Within r2SCAN+D3, Ru2VSi [No. 225] is found to have a volume of 13 Å³ per atom. As measured, AsI3 (R-3) has a = 7.209, c = 21.436 Å (diffraction). Within r2SCAN+D3, arsenic(III) iodide (AsI3) [No. 148] is found to have a lattice constant a of 7.205 Å and a lattice constant c of 20.769 Å. In experiments on LuIr (Pm-3m), a = 3.33 Å (CsCl type). B2 LuIr was studied in DFT (PBEsol), where its lattice constant a equals 3.315 Å. Experimentally, CaO (Fm-3m) has a smallest direct gap of 6.88 eV (NaCl structure, 2 K, at X). Within HSE06 hybrid DFT, rock-salt calcia [No. 225] is found to have a calculated least direct gap of 5.73 eV. Experimentally, CaSe (Fm-3m) has a formation enthalpy of -368.2 kJ/mol (B1, 298.15 K). NaCl-type calcium monoselenide was studied in BLYP, where its formation energy equals -2.1 eV per atom. Experimentally, MnBr2 (P-3m1) has an ordered moment of 5 μB (trigonal, for Mn, 1.35 K). manganese dibromide (MnBr2) [No. 164] was studied in BEEF-vdW, where its spin moment of Mn equals 4.48 μB. Within HSE06+D3, aeschynite-type calcium metatantalate is found to have a calculated least direct gap of 5.23 eV. As measured, Ni (Fm-3m) has a C44 of 124.7 GPa (single crystal, 293 K, adiabatic). face-centered cubic nickel was studied in rVV10, where its elastic constant C33 equals 277 GPa, its elastic constant C44 equals 129 GPa and its elastic constant C66 equals 129 GPa. geikielite (MgTiO3) [R-3] was studied in PBE0, where its isotropic shear modulus equals 95.7 GPa, its isotropic Young's modulus equals 244 GPa, its isotropic Poisson's ratio equals 0.275, its elastic constant C11 equals 353 GPa, its elastic constant C12 equals 149 GPa and its elastic constant C13 equals 89.9 GPa. Within rVV10, RbPb2Cl5 [P21/c] is found to have a formation energy of -1.6 eV per atom. Experimentally, KBr (Fm-3m) has a band gap of 7.4 eV (rock salt, mostly low-temperature values). Within G₀W₀@r2SCAN, rock-salt potassium bromide (structure relaxed with r2SCAN+rVV10) is found to have a calculated band gap of 7.6 eV. As measured, BaZnF4 (Cmc21) has a volume of 14.93 Å³/atom (290 K, diffraction). barium zinc fluoride (BaZnF4) [No. 36] was studied in r2SCAN0, where its volume equals 15 Å³ per atom.